First-principles data

| compound | symmetry | case | functional | remark | result | experiment |
|---|---|---|---|---|---|---|
| m-ZrO₂ | - | spin-restricted | r²SCAN0 | - | formation enthalpy -3.83 eV atom⁻¹ | ZrO2 (baddeleyite, P21/c): formation enthalpy -1100.6 kJ/mol, or -3.8022 eV/atom (298 K) |
| Sb₃AsTe₆ | Cm | - | r²SCAN+rVV10 | - | volumetric mass density 6.31 g/cm³; energy relative to competing phases 7 meV atom⁻¹; E_coh per atom 2.74 eV atom⁻¹ | - |
| Ca8PbZnFe6Si16O48 | C2 | - | r²SCAN+U | - | V/N 11.6 Å^3/atom | - |
| SrAl4O7 | C2/c | - | r2SCAN | - | K_0 114 GPa | - |
| Bi₃AlS₆ | Cmc2₁ | - | r²SCAN+rVV10 | - | magnetization M 0.00 μ_B/atom | - |
| Y₅NiS₄ | C2/m | (1 0 1) surface | r2SCAN | on (101), N next to Y, H to Ni and Y | activation barrier E_a for NH₃(ads) dissociation calculated with the r2SCAN functional 0.73 eV; E_TS for NH₃ dissociation in r2SCAN -0.242 eV | - |
| Lu₃Tl | P6₃/mmc | - | r2SCAN | - | mean formation energy of a set of vacancies 1.36 eV | - |
| Ca₃Pd₄As₄ | Pmmm | - | r2SCAN | - | formation enthalpy -0.97 eV atom⁻¹ | - |
| Zr₂Zn₃Al | Pmm2 | - | r2SCAN | - | magnetization M 0.00 μ_B/atom | - |
| Hg4MnAl2Te8 | I-4m2 | - | r²SCAN+rVV10 | - | K_0 37 GPa | - |
| BaZnInPb₂ | I4mm | - | r2SCAN | - | volumetric mass density 8.07 g/cm³; energy relative to competing phases 13 meV atom⁻¹; E_coh per atom 2.74 eV atom⁻¹; N(E_F) 0.30 per eV per atom | - |
| Na₂In₂GeSe₆ | Cc | - | r²SCAN+rVV10 | - | V/N 28.3 Å^3/atom | volume 28.33 Å³/atom (293 K, diffraction) |
| Fe₃GaSi₂ | P2₁2₁2₁ | - | r2SCAN | - | rigidity modulus 107 GPa; modulus of elasticity 266 GPa | - |
| LaP₃O₉ | C222₁ | - | HSE06 | - | calculated band gap 7.53 eV | - |
| orthorhombic CaHfO₃ | Pnma | (0 1 0) surface | r²SCAN+rVV10 | from the mean of two faces 1.5 eV apart; about 1.2 eV more on a face of like energy | EA (semi-local DFT) 0.64 eV; ionization potential (semilocal DFT) 5.68 eV | - |
| Ru₇B₃ | P6₃mc | interstitial P (Pᵢ) | r2SCAN | - | P binding energy (one added atom) -1.60 eV; effective volume of one added phosphorus atom 14.4 Å3; M_tot(host cell + one P atom) − M_tot(host cell) 0.00 μB | - |
| Bi3NbO7 | C2221 | - | DD-RSH-CAM with spin-orbit coupling | - | calculated DD-RSH-CAM minimum direct gap minus fundamental gap 0.15 eV | - |
| BaAl₄Sb₂O₁₂ | I4/m | - | HSE06 | - | formation enthalpy -2.58 eV atom⁻¹ | - |
| Ni₅Pt₇ | C2/m | double counting: fixed, kelvin: 600 | r²SCAN+DMFT at 600 K with a fixed double counting | - | smaller of the magnetic-ion shares of the valence and conduction band edge states in DMFT, taken as 0 when no gap exists or a wide band sets it 0.00 % | - |
| Nb₃Ir₅ | Amm2 | - | r2SCAN | - | formation enthalpy -0.58 eV atom⁻¹ | - |
| CuPtPSe2 | Cmc21 | - | r²SCAN+rVV10 | - | formation enthalpy -0.43 eV atom⁻¹ | - |
| Cu₂CdSnTe₃Se | Cm | - | a search for surface states (r²SCAN) | a narrow gap among heavy atoms, without spin-orbit coupling | calculated energy depth to which empty surface states extend into the bandgap 0.00 eV; calculated in-gap extent of occupied surface states above the bulk VBM 0.00 eV; calculated total extent of surface states into the band gap 0.00 eV | - |
| scheelite CeGeO₄ | - | - | HSE06 | - | magnetization M 0.00 μ_B/atom | - |
| AlSbO₄ | Cmmm | (0 1 0) surface | HSE06, as a correction to r²SCAN+rVV10 | - | IP (HSE06) 9.02 eV; EA (HSE06, most stable surface) 5.19 eV | - |
| CuZr₃(P₂O₇)₄ | P1 | - | PBE0 | - | calculated minimum direct band gap 2.22 eV; volumetric mass density 2.99 g/cm³; energy relative to competing phases 106 meV atom⁻¹ | - |
| Mg₆Pb₂Si | Immm | (0 0 1) surface | r2SCAN | - | surface energy σ 0.64 J/m² | - |
| CrSnAsO₆ | P312 | - | r²SCAN+U | - | K_0 222 GPa | - |
| AgGa7Si8O28 | P1 | - | r2SCAN | - | magnetization M 0.00 μ_B/atom | - |
| SiO | P4/nmm | - | r²SCAN+rVV10 | - | V/N 10.7 Å^3/atom | - |
| C15 LuNi₂ | - | - | r2SCAN | - | r.m.s. velocity on the Fermi surface 3.26 10⁵ m/s; Drude plasma frequency for E ∥ a 3.33 eV; b-axis plasma frequency 3.33 eV; plasma frequency for light polarized along c 3.33 eV | - |
| Ca7ZnF16 | Fm-3m | no spin | PBE0 | - | formation enthalpy -3.86 eV atom⁻¹ | - |
| BaAl₄ | I4/mmm | - | r2SCAN | - | K_0 54 GPa | - |